DFT results

We ran r²SCAN on MoNb2CN2 in I4/mmm and found that its volume is 10.7 Å³ per atom. We ran PBEsol on CdZn3S4 in P-43m and found that its volume is 20.5 Å³ per atom. We ran r²SCAN+D3(BJ) on HfSeS in P3m1 (3:3 superlattice) and found that its volume is 23.6 Å³ per atom. When BaSi6N8O in Imm2 is calculated with PBEsol, the volume is 12.0 Å³ per atom. When In4P3Sb in Pmm2 is calculated with r²SCAN+SOC, the volume is 27.8 Å³ per atom. We ran PBEsol on CdY in R-3m and found that its volume is 25.1 Å³ per atom. Measurements on CdY (Pm-3m) find a volume of 25.72 Å³/atom (diffraction). When GaVTa in Imma (biaxial ε_∥ = -1%, (100) plane) is calculated with HSE06, the volume is 14.9 Å³ per atom. We ran vdW-DF on NaGa4 in I4/mmm and found that its volume is 23.0 Å³ per atom. In the lab, it shows a volume of 19.96 Å³/atom (diffraction).